First-principles data

Crystal & Space group & Case & Method & Remark & Result & experimental value \\
\hline
Pt11Ge6 & Amm2 & - & DFT (r2SCAN) & - & density 15.70 g/cm3; E$_{hull}$ (compound itself excluded from the hull) 57 meV atom⁻¹; cohesion energy 5.42 eV per atom; electronic DOS g(E$_F$) 0.20 per eV per atom & - \\
Mo2NiB4 & Immm & - & DFT (r2SCAN) & the magnetic order is undecided & max. atomic moment 0.60 Bohr magnetons; μ_0M_s 0.17 T; Fermi-level spin polarization magnitude 5 %; energy by which FM order is favored over the best competing order 2 meV per magnetic atom & - \\
CrTiTaO$_6$ & Cmm2, no. 35 & (100) surface plane, on: anion & r²SCAN+U & - & E$_{ads}$(H) on an anion -0.81 eV & - \\
Pd$_3$B$_2$ & Ia$\bar{3}$, no. 206 & (110) surface plane & DFT (r2SCAN) & - & surface energy γ 1.35 J/m^2 & - \\
Cu$_2$O & Ima2, no. 46 & (110) surface plane & r²SCAN+U+rVV10 & may be polar & surface energy γ 1.19 J/m^2 & - \\
RbZn$_2$GaSe$_3$S & C2/c, no. 15 & - & DFT (r2SCAN) & - & E$_{form}$ -1.01 eV per atom & - \\
Ba$_4$La$_2$Fe$_3$GaO$_{12}$F$_2$ & P4mm, no. 99 & - & r²SCAN+U & - & density 6.22 g/cm3; E$_{hull}$ (compound itself excluded from the hull) 45 meV atom⁻¹ & - \\
Y$_3$AgSiSe$_7$ & P6$_3$, no. 173 & - & r²SCAN+rVV10 & - & effective hole mass m$_h$* along the direction of smallest mass 0.68 m_0; highest hole effective mass in any crystal direction 2.98 m_0; magnitude of the exchange splitting of the valence band edge 0.00 eV; VB1–VB2 splitting at the VBM 0.38 eV & - \\
Ac$_3$Te$_2$Se$_2$ & I2$_1$3, no. 199 & - & r²SCAN+rVV10 & - & net magnetic moment μ 0.00 μ_B/atom & - \\
In$_2$Se$_5$ & C2/c, no. 15 & - & r²SCAN+rVV10 & - & density 5.21 g/cm3; E$_{hull}$ (compound itself excluded from the hull) 24 meV atom⁻¹; cohesion energy 3.14 eV per atom & - \\
FeInV2O8 & C2/m & - & r²SCAN+U & - & shear modulus μ 51 GPa; modulus of elasticity in tension 129 GPa & - \\
In$_2$AlP$_3$ & I$\bar{4}$m2, no. 119 & - & DFT (r2SCAN) & - & shear modulus μ 39 GPa; modulus of elasticity in tension 100 GPa & - \\
Hf$_5$Si$_3$B & P6$_3$/mcm, no. 193 & (10$\bar{1}$0) surface plane & DFT (r2SCAN) & - & work function φ 4.51 eV & - \\
Y$_2$Bi$_4$S$_9$ & C2/m, no. 12 & - & r²SCAN+rVV10 & - & net magnetic moment μ 0.00 μ_B/atom & - \\
AgMg6GaSe8 & F-43m & - & DFT (r2SCAN) & - & K$_0$ 49 GPa & - \\
MgGaBr$_3$ & Pnma, no. 62 & - & DD-r²SCANH with spin-orbit coupling & - & theoretical energy gap 4.43 eV & - \\
MgTe & Pnma, no. 62 & - & rev-vdW-DF2 & - & volume 33.5 Å^3/atom & MgTe (P63mc): volume = 32.42 Å³/atom (diffraction) \\
Ag$_2$In$_2$SiS$_6$ & Cc, no. 9 & (110) surface plane & r²SCAN+rVV10 & may be polar & surface energy γ 0.57 J/m^2 & - \\
Li$_2$BeSiSe$_4$ & I$\bar{4}$, no. 82 & - & DFT (r2SCAN) & - & volume 21.1 Å^3/atom & - \\
AgNpO4 & Pbcm & - & DFT (r2SCAN) & - & density 8.29 g/cm3; E$_{hull}$ (compound itself excluded from the hull) 44 meV atom⁻¹; cohesion energy 5.10 eV per atom & - \\
Cs3Sc7Zr3S15 & Cm & - & DFT (r2SCAN) & - & E$_{form}$ -2.02 eV per atom & - \\
TiNb$_3$Al$_8$ & I4/mmm, no. 139 & - & DFT (r2SCAN) & - & volume 15.9 Å^3/atom & - \\
Ba$_4$Sr$_4$Y$_4$Al$_3$SiO$_{17}$N$_2$F & P1, no. 1 & - & DFT (r2SCAN) & - & density 5.51 g/cm3; E$_{hull}$ (compound itself excluded from the hull) 51 meV atom⁻¹; cohesion energy 6.12 eV per atom & - \\
TlNdSe$_2$ & R$\bar{3}$m, no. 166 & - & r²SCANh & - & density 6.78 g/cm3 & - \\